Simulation summary

| Formula | Space group | Theory | Mean atomic volume [A^3/atom] | lab value |
|---|---|---|---|---|
| AuIn2 | Fm-3m | DFT-PBE | 24.9 | volume 22.91 Å³/atom (diffraction) |
| příbramite (CuSbSe2) | Pnma | DFT (r2SCAN) | 24.4 | - |
| Re2Os2Ir | Cmcm | DFT (r2SCAN) | 14.2 | - |
| Y2ThCu4 | P-1 | DFT (r2SCAN) | 20.3 | - |
| Mo5N6 | P6_3/mcm | DFT (r2SCAN) | 10.4 | - |
| ErPt | Cmcm | DFT (r2SCAN) | 21.2 | - |
| KNa3FeH6 | R-3m | DFT (r2SCAN) | 14.2 | - |
| LuCoSi3 | I4mm | DFT (r2SCAN) | 15.0 | - |
| CsPd3Hg5 | P6/mmm | DFT (r2SCAN) | 23.9 | - |
| antifluorite K2PdCl6 | - | vdW-DF-cx | 25.3 | volume 24.86 Å³/atom (diffraction) |
| HfNi2Ge2 | I4/mmm | DFT (r2SCAN) | 14.4 | - |
| Cs2ZrB6O12 | R-3 | r2SCAN+rVV10 | 13.3 | - |
| TlIF6 | R-3 | vdW-DF-cx | 17.7 | - |
| LiAc2Ir3 | R-3m | DFT-PBE | 20.3 | - |
| MgIrGa3 | Pm-3m | DFT (r2SCAN) | 15.9 | - |
| SrPtSi | P2_13 | DFT (r2SCAN) | 23.0 | - |
| ThIr2H2 | P6/mmm | r2SCAN+rVV10 | 13.1 | - |
| LiY2Ru | Fm-3m | r2SCAN+rVV10 | 20.8 | - |
| BaIr | P6_3/mmc | DFT-PBE | 30.7 | - |
| KAlMo2O8 | P-3m1 | DFT (r2SCAN) | 15.6 | - |
| Ni3OsIr4 | P-4m2 | DFT (r2SCAN) | 12.9 | - |
| LaRuPO | P4/nmm | DFT-PBE | 17.6 | - |
| Th3CO3Se | R3m | r2SCAN+rVV10 | 18.5 | - |
| cubic perovskite KMgH3 | - | DFT (r2SCAN) | 12.7 | volume 13.04 Å³/atom (diffraction) |
| wurtzite LiCl | - | DFT (r2SCAN) | 20.5 | LiCl (Fm-3m): volume 17.00 Å³/atom (diffraction) |
| La2GeCl2 | P-3m1 | r2SCAN+rVV10 | 28.8 | - |
| LaInTe2 | R-3m | r2SCAN+rVV10 | 36.6 | - |
| ZnIn2O2Cl4 | C2/m | vdW-DF-cx | 19.9 | - |
| Lu3BiV4O16 | P-4m2 | DFT (r2SCAN) | 13.1 | - |
| LiAlO2 | C2/c | DFT (r2SCAN) | 7.8 | LiAlO2 (P41212): volume 10.52 Å³/atom (diffraction) |
| LaAgC | C2/m | r2SCAN+rVV10 | 22.2 | - |
| AlSbO4 | Cmmm | DFT (r2SCAN) | 10.2 | - |